Computed values

1. HfNbN in P4/nmm, No. 129: DFT-HSE06 atomic volume 14.0 Å³ per atom
2. KAgTlAlS₄ in I4̄, No. 82: WC directionally averaged hole effective mass (harmonic mean) 1.254 mₑ
3. CuGeSiP₃ in Cm, No. 8, (100) in-plane biaxial strain of -0.75%: PET-OMat-S (machine-learned potential) atomic volume 18.7 Å³ per atom
4. LuScO3 in R3m: SevenNet-l3i5+D3(BJ) (machine-learned potential) C44 67.00 GPa, Poisson's ratio from the Hill-averaged bulk and shear moduli 0.333, isotropic aggregate VP 5.969 km s⁻¹, polycrystalline shear wave velocity 2.989 km s⁻¹, Debye temperature from elastic constants 423.8 K
5. urea (CH₄N₂O), pressure: 4 GPa: HSE06+D3 (remark: without LO-TO splitting) ω_max(Γ) 3634 cm-1; vs measured: CH4N2O (P-421m): highest zone-centre phonon = 3453 cm⁻¹ (film, FTIR transmission)
6. ScRuSn₅ in P4/mmm, No. 123: DFT-PBEsol bulk elastic modulus 84 GPa
7. ordered CrS₁.₅Se₀.₅ in P3m1, No. 156, (0001) in-plane biaxial strain of -0.5%: r2SCAN+D3(BJ) strain energy 0.691 meV/atom, average in-plane stress (σxx + σyy)/2 (tensile > 0) -1.268 GPa
8. C₂HgN₂O₂ in Cmce, No. 64: GW (G0W0@HSE06) calculated direct band gap 6.497 eV; vs measured: optical gap = 4.4 eV (optical measurement)
9. Mg₃HgZn₃S₇ in R3m, No. 160: DFT-HSE06 calculated direct band gap 2.271 eV
10. Ti₃Sn in Cmcm, No. 63, pressure: 4 GPa: OFR2 atomic volume 17.0 Å³ per atom
11. HfRh₃B in Pm3̄m, No. 221: DFT-r2SCAN isotropic aggregate VP 5.713 km s⁻¹, polycrystalline shear wave velocity 3.042 km s⁻¹, Debye temperature from elastic constants 422.6 K
12. RbBe₄As₃ in P4/mmm, No. 123: BEEF-vdW C13 19.31 GPa, C33 69.74 GPa, C44 25.26 GPa, Poisson's ratio from the Hill-averaged bulk and shear moduli 0.222, isotropic aggregate VP 4.717 km s⁻¹, polycrystalline shear wave velocity 2.821 km s⁻¹
13. NaCdF3 in Pm-3m: r2SCAN+rVV10 calculated bandgap energy 3.15 eV
14. Co₇Ni₅ in Pmm2, No. 25: N12 near-Fermi-level density of states (DOS, window half-width ≈ 0.4 eV) 1.223 states/eV per atom, spin polarization near the Fermi level -62.80 %, max. atomic spin moment ms 1.574 μ_B
15. BaSbAs in P2₁/m, No. 11: DFT-PBEsol (remark: doubtful) near-Fermi-level density of states (DOS, window half-width ≈ 0.2 eV) 0.317 states/eV per atom
16. TlSbF₄ in C2, No. 5: DFT-HSE06 calculated direct band gap 5.112 eV
17. NbPt₄S₆Se₄ in P3m1, No. 156: GFN1-xTB (tight binding) near-Fermi-level density of states (DOS, window half-width ≈ 0.4 eV) 0.442 states/eV per atom
18. SrCu2O2 in I41/amd, +1% biaxial strain in the (110) plane: DFT-PBEsol strain energy 1.216 meV/atom
19. Zr4N2O5 in I4cm, +2% biaxial strain in the (110) plane, other dimensions held: DFT-HSE06 calculated direct band gap 3.755 eV
20. Co4InSn2Sb in I4/mmm, on the lattice of Ag4InSn2Sb: DFT-r2SCAN near-Fermi-level density of states (DOS, window half-width ≈ 0.2 eV) 1.007 states/eV per atom, spin polarization near the Fermi level -44.23 %, max. atomic spin moment ms 1.935 μ_B
21. bromoform (CHBr₃) in P6₃, No. 173, pressure: 3 GPa: HSE06+D3 calculated bandgap energy 4.84 eV
22. VWGe in P4/nmm, No. 129: DFT-r2SCAN heat of formation 0.03 eV/atom
23. C₆H₂Cl₂O₄ in P2₁/c, No. 14, ε_biax = +2% in the (001) plane, all other strains zero: DD-r2SCANH calculated direct band gap 3.579 eV
24. MgCd₃STe₃ in P3m1, No. 156: PET-OMat-S (machine-learned potential) modulus of rigidity (Hill average) 13.36 GPa, E_VRH 35.74 GPa, C11 54.78 GPa, C12 29.29 GPa, C13 24.57 GPa, C33 62.96 GPa